{"formula": "Y2Pd", "sg": "I4/mmm", "xc": "r²SCAN", "remark": "the magnetic order is undecided", "magnetic moment per atom [Bohr magnetons per atom]": 0.38}
{"formula": "CdGeN2", "sg": "I-42d", "xc": "HSE", "calculated minimum direct band gap [eV]": 2.05, "crystallographic density Dx [g/cm³]": 6.81, "decomposition energy (negative if stable) [meV per atom]": 72}
{"formula": "RuOsSi2", "sg": "Fm-3m", "case": "pH: 7", "xc": "a Pourbaix diagram (r²SCAN, with tabulated energies of ions and oxides)", "Pourbaix decomposition energy at pH 7 and 1.23 V [eV atom⁻¹]": 5.53, "dissolved plus gaseous atom fraction on an O- and H-free basis (pH = 7, E = 1.23 V) [%]": 75, "volume ratio of oxygen-containing solid products to the parent phase at pH 7 and 1.23 V": 0.6}
{"formula": "Y3Ni2RhSb3", "sg": "I-4m2", "case": "V(Y)⁰, yttrium chemical potential at its upper limit", "xc": "r²SCAN", "formation energy E_f [eV]": 4.31}
{"formula": "Li11N4H", "sg": "P63mc", "xc": "r²SCAN", "shear elastic modulus [GPa]": 40, "modulus of elasticity [GPa]": 98}
{"formula": "TaHS2", "sg": "P63/mmc", "xc": "r²SCAN+rVV10", "calculated band gap [eV]": 2.24}
{"formula": "Sc2TiO5", "sg": "P21/c", "case": "(001) surface", "xc": "r²SCAN", "specific surface energy [J/m2]": 1.00}
{"formula": "TlInWO6", "sg": "P321", "xc": "HSE", "enthalpy of formation [eV atom⁻¹]": -1.52}
{"formula": "Mo3GaSi5", "sg": "Pnma", "case": "(102) surface", "xc": "r²SCAN", "work function φ [eV]": 4.67}
{"formula": "(001) BaSi2-type BaGe2 surface", "xc": "r²SCAN", "specific surface energy [J/m2]": 0.45}
{"formula": "MgSnO2(OH)2", "sg": "C2/m", "xc": "the RPA on parting layers (on PBEsol's orbitals, with r²SCAN+rVV10's spacing and relaxation)", "E_exf (RPA) [meV/Å^2]": 51.5}
{"formula": "Mg2SnSiN4", "sg": "I-42m", "xc": "r²SCAN", "V/N [Å³ per atom]": 12.1}
{"formula": "cubic Rb2Te", "experiment": "Rb2Te (phase not stated): band gap = 3.3 eV", "xc": "G₀W₀@r²SCAN", "calculated G₀W₀ gap [eV]": 3.71}
{"formula": "RbBaTaO4", "sg": "P4/nmm", "xc": "r²SCAN+rVV10", "shear elastic modulus [GPa]": 48, "modulus of elasticity [GPa]": 125}
{"formula": "Sr2PdSe", "sg": "R-3m", "xc": "r²SCANh", "calculated minimum direct band gap [eV]": 1.20, "calculated band-gap energy (incl. SOC) [eV]": 1.19, "crystallographic density Dx [g/cm³]": 4.92, "decomposition energy (negative if stable) [meV per atom]": 125}
{"formula": "Hf4Ta2Sn3C4", "sg": "P63/mmc", "xc": "r²SCAN", "magnetic moment per atom [Bohr magnetons per atom]": 0.00}
{"formula": "CdZn(NH2)F3", "sg": "Cmc21", "xc": "HSE", "magnetic moment per atom [Bohr magnetons per atom]": 0.00}
{"formula": "SnB4O7", "sg": "P2/c", "xc": "HSE", "calculated minimum direct band gap [eV]": 3.93}
{"formula": "Bi2Ti5O13", "sg": "P-1", "xc": "r²SCAN+rVV10", "magnetic moment per atom [Bohr magnetons per atom]": 0.00}
{"formula": "ZrNbCoNiSi2", "sg": "Pmn21", "xc": "r²SCAN", "shear elastic modulus [GPa]": 122, "modulus of elasticity [GPa]": 305}
{"formula": "KSc5O2", "sg": "P-6m2", "xc": "r²SCAN", "V/N [Å³ per atom]": 19.4}
{"formula": "La2YThN4", "sg": "R-3m", "xc": "r²SCAN", "B0 [GPa]": 148}
{"formula": "(100) Co19Si8B4 surface", "sg": "C2", "xc": "r²SCAN", "specific surface energy [J/m2]": 2.55}
{"formula": "Ta11Pd20Hg8", "sg": "Cm", "xc": "r²SCAN+rVV10", "enthalpy of formation [eV atom⁻¹]": -0.34}